Computed values

| formula | space group | system | method | remark | result | experiment |
|---|---|---|---|---|---|---|
| Mg2Si2PSb3 | C2 | - | HSE06 | - | ΔEf -0.18 eV per atom | - |
| InPtRu₂ | I4/mmm | - | LDA | - | calculated band gap Eg 0.00 eV | - |
| LaNiBi | F-43m | +3.6% shear strain between [001] and [110] | HSE06 | - | calculated minimum direct energy gap 1.148 eV; strain energy Es 3.076 meV/atom; tangential stress 1.094 GPa | - |
| PtPd2Cu | P4/mmm | - | HSEsol | - | DOS near EF (about ±0.2 eV) 0.662 states/eV per atom; ⟨vF⟩ 5.230 10⁵ m/s; modulus of rigidity (Hill average) 60.14 GPa; E_Hill 164.9 GPa; stiffness matrix element C11 264.5 GPa; stiffness matrix element C12 165.3 GPa | - |
| AuNi₅ | P4/mmm | - | r2SCAN+SOC | - | DOS near EF (about ±0.2 eV) 1.252 states/eV per atom; maximum local spin moment 0.757 Bohr magnetons; maximum absolute local orbital moment 0.066 Bohr magnetons | - |
| Al₃GeNi₄ | Im3̄m | - | HSE06 | - | DOS near EF (about ±0.4 eV) 0.268 states/eV per atom; modulus of rigidity (Hill average) 73.55 GPa; E_Hill 193.6 GPa; ω_max(Γ) of the simulation cell 346.1 cm^-1; mixing enthalpy with respect to Pm3̄m NiAl and Pm3̄m NiGe -34.65 meV/atom; Poisson's ratio νH in the Hill approximation 0.316 | - |
| CsK₂O₈P₂Sc | P3̄m1 | [112̄0] axis strained uniaxially by -2.4% | PET-OMAD-S (machine-learned potential) | - | average volume per atom 14.5 Å³ per atom | unstrained CsK2O8P2Sc (P-3m1): volume 14.72 Å³/atom (293 K, diffraction) |
| Al₂AsSb | P4̄m2 | uniaxial ε_[110] = -1.5%, ε⊥ = 0 | PBEsol | - | strain energy Es 1.715 meV/atom; axial stress under uniaxial loading (tensile positive) -1.408 GPa | - |
| MnP₄Ru | P2/m | - | vdW-DF-cx | - | DOS near EF (about ±0.2 eV) 0.434 states/eV per atom; spin polarization near the Fermi level -64.91 %; maximum local spin moment 0.940 Bohr magnetons | - |
| Pb₇Sn₃ | C2/m | -2% isotropic strain within the (001) plane | PBEsol | - | DOS near EF (about ±0.2 eV) 0.503 states/eV per atom; average in-plane normal stress (+ tensile, − compressive) -1.287 GPa | - |
| Mn₃Nb₂Ti | P4/mmm | [100] axis strained uniaxially by -0.5% | r2SCAN | without LO-TO splitting | highest-frequency Γ mode without LO–TO splitting 311 cm^-1 | - |
| spinel Mg₂O₄Si | - | +1% isotropic strain within the (110) plane | SevenNet-l3i5 (machine-learned potential) | - | strain energy Es 2.103 meV/atom; average in-plane normal stress (+ tensile, − compressive) 3.463 GPa | - |
| InAl3P4 | Pmm2 | - | r2SCAN | without LO-TO splitting | highest-frequency Γ mode without LO–TO splitting 443 cm^-1 | - |
| PbO | Pnma | - | LDA | without LO-TO splitting | highest-frequency Γ mode without LO–TO splitting 510 cm^-1 | - |
| SrCaO2 | R-3m | - | rigid-ion Morse (force field) | without LO-TO splitting | highest-frequency Γ mode without LO–TO splitting 509 cm^-1 | - |
| CCo₂ | Pnnm | [100] axis strained uniaxially by -2.4% | r2SCAN+rVV10 | - | average volume per atom 8.7 Å³ per atom | unstrained CCo2 (Pnnm): volume 9.38 Å³/atom (diffraction) |
| NbPd₃Zn₂ | P4/mmm | - | PBEsol | - | ΔEf -0.51 eV per atom | - |
| AuAlS2 | P63/mmc | - | mBEEF | - | calculated minimum direct energy gap 2.380 eV | - |
| Al₂KNaSi₂ | P4mm | - | MACE-MPA-0 (machine-learned potential) | - | modulus of rigidity (Hill average) 18.13 GPa; E_Hill 46.28 GPa; stiffness matrix element C11 63.56 GPa; stiffness matrix element C12 19.44 GPa; stiffness matrix element C13 23.30 GPa; stiffness matrix element C33 51.45 GPa | - |
| Ag5BrI4 | I4/mmm | - | r2SCAN | without LO-TO splitting | highest-frequency Γ mode without LO–TO splitting 120 cm^-1 | - |
| AlInRb₂S₄ | P2/m | - | r2SCAN | - | average volume per atom 23.6 Å³ per atom | - |
| AuBaO₂ | C2/m | fixed CaAuO₂ cell | r2SCAN | - | calculated minimum direct energy gap 2.013 eV | - |
| Be₃Hg₃Se₄Te₂ | P3m1 | - | r2SCAN | - | lowest zone-center optical phonon frequency (negative if imaginary) 18.72 cm^-1 | - |
| Ba4Au2CuAgAs4 | Imm2 | - | PET-MAD-S 1.6 (machine-learned potential) | - | bulk elastic modulus 52 GPa | - |
| CrTiCoSi | F-43m | - | WC | - | DOS near EF (about ±0.2 eV) 1.069 states/eV per atom; ⟨vF⟩ 1.376 10⁵ m/s; spin polarization near the Fermi level -89.47 %; maximum local spin moment 0.718 Bohr magnetons | - |
| CaF2-type NiSi₂ | - | +1.5% isotropic strain within the (110) plane | r2SCAN | without LO-TO splitting | highest-frequency Γ mode without LO–TO splitting 336 cm^-1 | - |
| Ag₂AuCd₅ | Immm | - | r2SCAN+SOC | doubtful: it includes the strain energy of another functional's geometry | mixing enthalpy with respect to Cmmm Au₃Ag and Cmmm Cd₃Ag -67.23 meV/atom | - |
| GeNi₂PdSi₂ | P4mm | - | r2SCAN | - | density 7.286 g/cm³; average nearest-neighbor distance ⟨dNN⟩ 2.372 Å; length of lattice vector a 3.794 Å; length of lattice vector c 5.583 Å; average Ge-site bond length (13 nearest neighbors) 2.812 Å | - |
| HfN₃Ti₂ | Immm | - | HSE06 | - | calculated band gap Eg 0.00 eV | - |
| KP₃ | I4/mcm | fixed RbP₃ cell | r2SCAN | - | static k value 9.5 | - |
| Ge₂PbSnTe₆ | P312 | - | r2SCAN+rVV10 | without LO-TO splitting | highest-frequency Γ mode without LO–TO splitting 272 cm^-1 | - |
| Al₂O₁₁Sn₄ | P1̄ | - | PBEsol | doubtful | hole effective mass mh* harmonically averaged over directions 5.795 m0 | - |